First-principles data

With HSE06, we obtain for the neutral Sb$_\text{Ga}$ defect in AlGa$_{2}$PSb$_{2}$ (I$\bar{4}$m2, #119) (supercell size: 30 atoms) a theoretical widest gap near the Fermi level of 0.849 eV and a theoretical gap between filled and empty levels of 0.849 eV.

With r²SCAN0, we obtain for the S$_\text{As}$ defect (site 1 of 2) in ordered In$_{0.2}$Al$_{0.8}$As$_{0.4}$Sb$_{0.6}$ (R3m, #160) (12.5% S doping) (remark: doubtful) a net spin moment of the cell of 0.000 μB and a largest spin moment on one atom of 0.045 μB.

Experiment gives Ag2BaGe2 (I4/mmm) a volume of 22.42 Å³/atom (diffraction). With PET-MAD-S 1.6 (machine-learned potential), we obtain for Ag$_{2}$BaGe$_{2}$ (Fmmm, #69) a volume of 22.8 Å³ per atom.

With LDA+SOC, we obtain for the (10-11) surface of ScFe6Ge6 (P6/mmm) (3.8 Å film) (remark: not the ground state) a theoretical band gap of 0.00 eV.

With optB88-vdW, we obtain for Pb substituting for Ge in Ag2GeSeTe2 (Cm) (1 in 6) (remark: doubtful: it includes the strain energy of another functional's geometry) a substitution energy of 0.10 eV.

Calculations on AlCoFe$_{4}$ (P4/mmm, #123) with EAM (force field) (remark: doubtful: it relaxed to a cell whose proportions differ from the given one's by over 8%; without LO-TO splitting) yield a highest zone-center phonon of 306 cm⁻¹.

With PBEsol, we obtain for the (10$\bar{1}$1) W$_{3}$V$_{4}$Ti$_{2}$ surface (P$\bar{3}$m1, #164) (10.2-Å-thick slab) a magnetic moment of 0.23 μB per atom.

With HSE06, we obtain for a free-standing 2D crystal of La$_{2}$GeI$_{2}$ (R$\bar{3}$m, #166) (layer count 1) a theoretical smallest direct gap of 0.806 eV.

With r2SCAN, we obtain for the Sr$_\text{W}$ defect in orthorhombic WP$_{2}$ (1 out of 12) a lattice constant a of 3.244 Å, a lattice constant b of 11.28 Å, a lattice constant c of 5.035 Å, a mean distance from the doped site to its 7 nearest neighbours of 2.770 Å and a change in volume per atom of 3.852 %.

With HSE06, we obtain for Mo$_{2}$Zn$_{3}$O$_{9}$ (P2$_{1}$/m, #11) a theoretical widest gap near the Fermi level of 4.475 eV and a theoretical gap between filled and empty levels of 4.475 eV.

Calculations on the (100) PuOF surface (P4/nmm, #129) (3.9-Å-thick slab) with r2SCAN yield an ionization energy of 2.46 eV.

Calculations on the C$_\text{N}$ defect (next to 3 Ta and 3 V) in ordered Ta$_{0.5}$Nb$_{0.5}$VN$_{2}$ (P$\bar{6}$m2, #187) (1 out of 16) with OFR2 (remark: doubtful: it includes the strain energy of another functional's geometry) yield a substitution energy of 1.54 eV.

With LDA, we obtain for the neutral In$_\text{P}$ defect (next to 2 Al and 2 In) in Al$_{2}$In$_{2}$N$_{3}$P (Pm, #6) (relative to the pure elements, supercell of 32 atoms) (remark: doubtful: it includes the strain energy of another functional's geometry) a formation energy of 2.14 eV.

With r2SCAN, we obtain for CuTeSe (P2$_{1}$3, #198) a formation energy of -0.07 eV per atom.

With r2SCAN, we obtain for the Sn$_\text{Sb}$ defect in CdRaSbF (P4/nmm, #129) (1 out of 8) a lattice constant a of 4.674 Å, a lattice constant c of 10.08 Å, a mean distance from the doped site to its 4 nearest neighbours of 2.916 Å and a change in volume per atom of 0.033 %.

Calculations on Co$_{6}$Ti$_{7}$ (R$\bar{3}$m, #166) with vdW-DF2 yield a density of states within about 0.4 eV of the Fermi level of 1.111 states/eV per atom.

Calculations on the Ir$_\text{Cd}$ defect in ilmenite SnCdO$_{3}$ (1 out of 8) with AM05 (remark: doubtful: it includes the strain energy of another functional's geometry) yield a substitution energy of 3.71 eV.

With PET-OMat-S (machine-learned potential), we obtain for a neutral Sb vacancy (site 3 of 4) in Sb8Se3 (C2/m) (44-atom cell, Se-rich) (remark: doubtful: it includes the strain energy of another functional's geometry) a formation energy of -0.10 eV.

Calculations on the Sn$_\text{Sb}$ defect (site 3 of 4) in Al$_{2}$In$_{5}$Sb$_{7}$ (Imm2, #44) (1 out of 14) with SevenNet-0+D3(BJ) (machine-learned potential) yield a substitution energy of 0.32 eV.

Calculations on the (001) VMo$_{2}$O$_{6}$ surface (P4$_{2}$/mnm, #136) (4.2-Å-thick slab) with PBEsol (remark: doubtful) yield a work function of 3.70 eV.

Calculations on the Sb$_\text{P}$ defect (site 2 of 2) in ZrP (R3m, #160) (1 out of 14) with OFR2 yield a density of states within about 0.4 eV of the Fermi level of 0.344 states/eV per atom.

With rev-vdW-DF2, we obtain for Au$_{3}$InSbBi (P2$_{1}$/m, #11) a density of states within about 0.4 eV of the Fermi level of 0.422 states/eV per atom.

With PBEsol+DMFT, we obtain for Zn$_{6}$AuMn (P4/mmm, #123) a largest lasting moment of a d shell in the paramagnet of 2.845 μB and a largest instantaneous moment of a d shell of 3.085 μB.

With r²SCAN+SOC, we obtain for the (10$\bar{1}$0) ordered Sn$_{0.25}$Si$_{0.25}$Ge$_{0.5}$ surface (P$\bar{3}$m1, #164) (film thickness: 7.1 Å, termination: H) a theoretical smallest direct gap of 0.858 eV.

With HSE06, we obtain for the (100) surface of MnPt7Ge2 (I4/mmm) (7.9 Å film) a magnetic moment of 0.47 μB per atom.

Calculations on the Cr$_\text{Pb}$ defect in alpha-PbO$_{2}$ (1 out of 8) with HSE06 (remark: doubtful: it includes the strain energy of another functional's geometry) yield a substitution energy of -0.94 eV.

With LDA, we obtain for the Li$_\text{Si}$ defect (site 1 of 2) in SiO$_{2}$ (P2$_{1}$2$_{1}$2$_{1}$, #19) (1 out of 8) a net spin moment of the cell of 3 μB and a largest spin moment on one atom of 0.398 μB.

With WC, we obtain for the (110) SnPd$_{5}$ surface (Cmme, #67) (4.5-Å-thick slab) a density of states within about 0.2 eV of the Fermi level of 1.011 states/eV per atom.

With r2SCAN, we obtain for niobium-site vanadium in a sheet of NbOBr$_{2}$ (1 out of 8) an electron affinity of 4.84 eV.

Calculations on a free-standing 2D crystal of ordered MgBr$_{0.5}$I$_{1.5}$ (Pm, #6) (layer count 1) with LDA yield an ionization energy of 6.54 eV.

Calculations on the (001) surface of Ca4O3F2 (C2/m) (14.3 Å film) with LDA yield an ionization energy of 5.67 eV.

With HSE06, we obtain for the (100) RuTaZr surface (I4mm, #107) (11.1-Å-thick slab) a work function of 3.77 eV.